First-principles data

tetragonal ordered MgS0.5Te0.5 (#123) by MACE-MPA-0 (machine-learned potential) => volume per atom 22 A^3/atom
orthorhombic Cu5 La2 Ni5 (#38), -3% isotropic strain within the (001) plane by PET-OMat-S (machine-learned potential) => strain energy E_s 15.98 meV per atom, mean in-plane stress σ_∥ (positive = tensile) -5.954 GPa
B2 PtMn (#221) by PBEsol (remark: not the ground state) => density of states within about 0.2 eV of the Fermi energy 0.612 states/eV per atom, average electron speed at the Fermi level 5.629 10⁵ m/s, spin polarisation in the vicinity of the Fermi level -40.70 %, largest on-site spin moment 3.840 Bohr magnetons, energy relative to the P4/mmm phase 32.12 meV per atom; vs lab value: PtMn (P4/mmm): ordered moment = 4.3 μB (for Mn, atomically ordered)
SnSb (P4/mmm), -0.75% uniaxial strain along [110] by WC (remark: doubtful) => average electron speed at the Fermi level 11.73 10⁵ m/s
trigonal Mo3 Re1 S5 Se3 (#156), -0.8% isotropic strain within the (0001) plane by PBE (remark: doubtful: the cells may be in different spin or electronic states, so their differences needn't come from the stated change) => density of states within about 0.4 eV of the Fermi energy 0.254 states/eV per atom
rhombohedral Li2 Nb1 S6 Ta1 (#146) by MACE-MPA-0 (machine-learned potential) => min. optical phonon freq. at Γ (imag. as negative) 42.21 cm-1
rhombohedral Mg1 O8 Ti4 (#166), -0.8% isotropic strain within the (0001) plane by PBEsol => density of states within about 0.4 eV of the Fermi energy 0.336 states/eV per atom, strain energy E_s 1.694 meV per atom, mean in-plane stress σ_∥ (positive = tensile) -2.743 GPa
CaSn (Cmcm) by SevenNet-l3i5 (machine-learned potential) => volume per atom 31 A^3/atom
rhombohedral Mg1 Se2 Sr1 (#166) by PBEsol+D3 => θ_D from the mean sound velocity 306.6 K
NaY2ScS4 (C2/m), +1.5% uniaxial strain along [010] by PBE (remark: doubtful: the average over energy may be far from the value at the Fermi level itself, and can even change the other way) => density of states within about 0.2 eV of the Fermi energy 0.356 states/eV per atom
anatase HfO2, +1% isotropic strain within the (001) plane by GW (G0W0 from PBEsol) => calculated E_gap 6.3 eV; vs lab value: HfO2 (phase not stated): band gap = 5.6 eV (approximate, gate dielectric)
VO2(B), +6.75% [010]/[100] shear strain by PBE => magnetic moment 0.3 μ_B/atom
trigonal Hg2 S7 Se1 Zn6 (#156), +2% isotropic strain within the (11-20) plane by SevenNet-0 (machine-learned potential) => volume per atom 23 A^3/atom
TaMo (R-3m), +3% biaxial strain in the (0001) plane by rev-vdW-DF2 => volume per atom 17 A^3/atom
W3Mo2CrN6 (C2/m), +2.4% biaxial strain in the (001) plane, other dimensions held by PBE => magnetic moment 0.2 μ_B/atom
rhombohedral Pb1 Se1 Te1 Zn1 (#160) by PBEsol => E_form -0.3 eV atom⁻¹
monoclinic Be1 S4 Sr1 (#14) by PET-MAD-S 1.6 (machine-learned potential) (remark: doubtful: it relaxed to a cell whose proportions differ from the given one's by over 8%) => volume per atom 21 A^3/atom
Ag3Cu2NiSn2 (R3m), at 12 GPa by PBEsol => relative change in volume ΔV/V_0 -8.014 %
orthorhombic C1 Ge1 Si1 Sn1 (#25) by PBEsol => density of states within about 0.2 eV of the Fermi energy 0.315 states/eV per atom, average electron speed at the Fermi level 7.909 10⁵ m/s
cubic Ag1 Al1 Co1 Pt1 (#216) by PBEsol => volume per atom 14 A^3/atom
WZ InP by LAK => calculated minimum direct band gap 1.383 eV; vs lab value: InP (P63mc): band gap = 1.42 eV (nanostructure, 300 K, photoluminescence)
trigonal B1 In1 N1 P1 (#156) by PBEsol => E_form -0.2 eV atom⁻¹
rhombohedral Al4 C6 Hf3 (#166), under biaxial strain of +1.5% in the (0001) plane, other dimensions fixed by r2SCAN (remark: doubtful: the k-mesh, or the interpolation on it, may be too coarse) => density of states within about 0.4 eV of the Fermi energy 0.131 states/eV per atom
rhombohedral As1 Ge1 P1 Zn1 (#160), +2% isotropic strain within the (0001) plane by PBE => volume per atom 23 A^3/atom